DFT results

Crystal	Case	Functional	Result	experiment
low-cristobalite aluminum phosphate	-	DFT (PBEsol)	density 2.218 g/cm³; mean distance to the nearest neighbour 1.569 Å; lattice constant a 7.170 Å; lattice constant b 7.183 Å; lattice constant c 7.091 Å; mean distance from Al to its 4 nearest neighbours 1.743 Å	density 2.28 g/cm³ (orthorhombic (pseudotetragonal), calculated from X-ray cell), a = 7.084, b = 7.082, c = 6.999 Å (powder, on the paper's own axes)
HfSnS4	sheet	DFT (PBE)	ionization potential 6.88 eV	-